First-principles data

- MnFe2Ni9 (Cmmm), -0.8% biaxial strain in the (001) plane: GGA-PBEsol atomic volume 10.6 Å³ per atom
- cubic Laves phase ZrMn2: revPBE average DOS within approximately ±0.2 eV of the Fermi level 1.061 states/eV per atom, degree of spin polarisation around EF 43.09 %, largest on-site spin moment 0.948 μ_B
- fcc Mo: GGA-PBE (remark: doubtful: it includes the strain energy of another functional's geometry) total energy with respect to the body-centered cubic phase 430.2 meV atom⁻¹
- K4PtNi (R-3m, no. 166), under uniaxial strain of -1% in the [1-100] direction: GGA-PBEsol elastic strain energy 0.152 meV atom⁻¹, σ (uniaxial, tension positive) -0.132 GPa
- TiSiO4 (Cmmm, no. 65): LDA+U lowest optical-branch frequency at the BZ center (negative for an imaginary mode) 159.8 cm⁻¹
- AgSbZr2O6 (P4/mmm, no. 123): GGA-PBE density 6.042 g/cm3, avg. NN distance rNN 2.219 Å, unit cell dimension a 4.092 Å, c-axis length 8.338 Å, ⟨dNN⟩ (Ag site, 20-fold coordination) 3.268 Å
- Ge3SiO8 (P2/m): r²SCAN atomic volume 8.9 Å³ per atom
- La4InSnSi4 (P4/m, no. 83), constrained to the La4InSnGe4 lattice: GGA-PBE C33 106.1 GPa, C44 40.28 GPa
- LaFeNi4 (P-6m2): GGA-PBEsol magnetic moment per atom 0.64 Bohr magnetons per atom
- MgZn2O3 (P-3m1), +1.5% biaxial strain in the (0001) plane: PBE+D3(BJ) calculated band gap 1.89 eV; vs measured: MgZn2O3 (alloy, P63mc): band gap = 3.99 eV (film, optical transmission)
- IrRhCo8 (P3m1, no. 156), +1.5% (0001) biaxial strain: GGA-PBE atomic volume 12.0 Å³ per atom
- BiSb3Te6 (R3m, no. 160), under uniaxial strain of +0.5% in the [1-100] direction: PBE+D3(BJ) unit cell dimension a 4.315 Å, c-axis length 59.82 Å, density 6.942 g/cm3, avg. NN distance rNN 3.049 Å, min. Bi–1NN distance 3.060 Å, largest Bi–ligand distance in the first coordination shell 3.232 Å
- Fe2CoNi (Cm, no. 8): SevenNet-0 (machine-learned potential) atomic volume 11.0 Å³ per atom
- CaHfTa2O8 (P2, no. 3): GGA-PBE atomic volume 12.7 Å³ per atom
- Ni3Cu3Sn2 (Pmm2): DFT-LDA average DOS within approximately ±0.2 eV of the Fermi level 0.545 states/eV per atom
- Ti3InN4 (Pm-3m, no. 221): r²SCAN atomic volume 10.4 Å³ per atom